Computed values

1. tetragonal Be₂CdZn₂Te₅ (beryllium cadmium zinc telluride) (No. 119): PBEsol formation energy -0.34 eV/atom
2. monoclinic Be₃Hg₂Se₃Te₂ (No. 8): PBEsol lowest optical phonon at the zone centre (negative if imaginary) 10.09 cm⁻¹
3. trigonal ordered Mg₀.₅Cd₀.₅S₀.₅Te₀.₅ (No. 156), -0.5% uniaxial strain along [0001]: HSE06 (remark: without LO-TO splitting) highest zone-center phonon frequency 346 cm-1
4. epsilon-tantalum nitride (No. 189): LDA volume 11.1 Å³/atom; vs measured: volume = 11.34 Å³/atom (diffraction)